Calculated properties

1. Cs2CaBr4 (I4/mmm): HSE06 calculated E_gap 5.61 eV
2. Cl2F8Li2Mn3 (Cm): r²SCAN enthalpy of formation -2.64 eV per atom
3. CuLu3S7Si (P6_3): r2SCANh calculated minimum direct energy gap 3.09 eV, mass per unit volume 6.01 g/cm³, energy above the convex hull of competing phases 20 meV/atom
4. magnesium tetraphosphide (P2_1/c): PBE magnetic moment 0.00 Bohr magnetons per atom
5. K2P3 (Fmmm): LAK magnetic moment 0.00 Bohr magnetons per atom
6. BaC2O6Sr (R3m): r2SCAN+rVV10 V/N 13.6 Å^3/atom
7. Ag3KS2 (P-3m1): r²SCAN enthalpy of formation -0.48 eV per atom
8. thallium iodide (Fd-3m): r2SCAN+rVV10 V/N 36.9 Å^3/atom [experiment: TlI (Pm-3m): volume 36.99 Å³/atom (diffraction)]
9. GeOs4Si3 (R3): r2SCAN+rVV10 V/N 13.7 Å^3/atom
10. Cl6Cu2Mn (Pnnm): r2SCAN+rVV10 calculated E_gap 0.00 eV
11. Na4TiS4 (P-421c): HSE06 calculated minimum direct energy gap 3.38 eV
12. Li4MnO8Pd3 (P2): a learned potential, on a structure that the potential relaxed and DFT didn't mean atomic volume of the structure optimised with a machine-learned potential and not with DFT 9.60 Å^3/atom, formation energy from a machine-learning potential on its own relaxed structure without DFT relaxation -1.429 eV per atom, MLP-predicted formation energy with respect to competing phases for a structure relaxed by the MLP only, without DFT 99 meV/atom
13. Magnéli phase V5O9 (P-1): r2SCAN+U calculated minimum direct energy gap 0.33 eV [experiment: band gap 0.2 eV]
14. CuLuSe3Sr (Cmcm): r2SCAN+rVV10 bulk modulus B 57 GPa
15. Pd2Si2Sr (I4/mmm): PBEsol magnetic moment 0.00 Bohr magnetons per atom
16. sodium tetrathiotantalate (R3c): PBE modulus of elasticity in shear 7.6 GPa, Young's modulus 19 GPa